When CsLa2I5 in P4/mbm is calculated with HSE06+D3, the formation energy is -1.63 eV/atom.

When Ni3SrZn5 in Cmcm (no spin) is calculated with r2SCAN+rVV10, the volume is 16.0 Å³/atom.

We ran r2SCAN+rVV10 on Cu3KTe3 in Immm and found that its magnetic moment is 0.00 μB/atom.

We ran r2SCANh on Ba2EuNiTa2O9 in P-3m1 and found that its volume is 13.2 Å³/atom.

When As2LiNi2 in I4/mmm is calculated with DFT-r2SCAN, the bulk modulus is 87 GPa.

Measurements on O4TaY (phase not stated) find a density of 7.5 g/cm³ (Nb-activated phosphor). When O4TaY in I41/amd is calculated with DFT-PBE, the density is 6.19 g/cm³, the energy above competing phases is 99 meV/atom and the cohesive energy is 7.30 eV/atom.

When CoHo2O14Pa4 in C2/m is calculated with r2SCAN+U, the shear modulus is 75 GPa and the Young's modulus is 201 GPa.

When Au11Eu5In4 in I4 is calculated with DFT-PBE, the largest atomic moment is 6.71 μB, the magnetisation is 0.17 T, the size of the spin polarisation at Fermi level is 8 % and the lead of parallel spins over the best other order is -1 meV per magnetic atom.

In the lab, F2Mn (P42/mnm) shows an ordered moment of 5.04 μB (for Mn, the spin part alone, by magnetic x-ray diffraction). We ran r2SCAN+U on F2Mn in Pmn21 and found that its largest atomic moment is 4.29 μB, its magnetisation is 0.00 T and its lead of parallel spins over the best other order is -11.6 meV per magnetic atom.

We ran r2SCAN+rVV10 on NaOH·3H2O in Cm and found that its density is 1.75 g/cm³, its energy above competing phases is 23 meV/atom and its cohesive energy is 3.58 eV/atom.

We ran r2SCAN+rVV10 on AsS2Sr4 in Cmmm and found that its formation energy is -1.82 eV/atom.

When Eu(OH)2·H2O in Pmc21 is calculated with DFT-r2SCAN, the formation energy is -1.60 eV/atom.